TiMo3CN3 [#156], -0.8% biaxial strain in the (0001) plane; PET-OMAD-S (machine-learned potential); mean atomic volume: 9.7 Å³ per atom
FeAs [#62], on the lattice of FeP; r2SCAN; maximum local spin moment: 0.978 μ_B; vs lab value: unstrained FeAs (orthorhombic MnP-type, Pnma): ordered moment = 0.5 μB (powder, for Fe, 12 K, neutron diffraction)
PbHfO2S [#123], at 10 GPa; PBEsol; lattice constant a: 4.026 angstrom; c lattice constant: 4.940 angstrom; density ρ: 9.329 g cm⁻³; ⟨d_NN⟩: 2.271 angstrom; min. O–1NN distance: 2.013 angstrom; longest center-to-vertex distance in the O coordination polyhedron: 2.013 angstrom
BaGaAlTe4 [#23]; MACE-MPA-0 (machine-learned potential) (remark: without LO-TO splitting); ω_max(Γ): 297 cm^-1
Ru2NiCu [#8]; LDA; DOS within ~0.2 eV of E_F: 1.072 states/eV per atom; average Fermi velocity: 2.558 10⁵ m/s
Al2AsSb [P-4m2]; PBE (remark: without LO-TO splitting); ω_max(Γ): 349 cm^-1
Pb2SnZrO6 [P4/mmm]; WC; calculated band gap E_g: 2.25 eV
ordered WSe1.5Te0.5 [#156], +3% biaxial strain in the (0001) plane; HSE06@PBE; calculated band gap E_g: 0.95 eV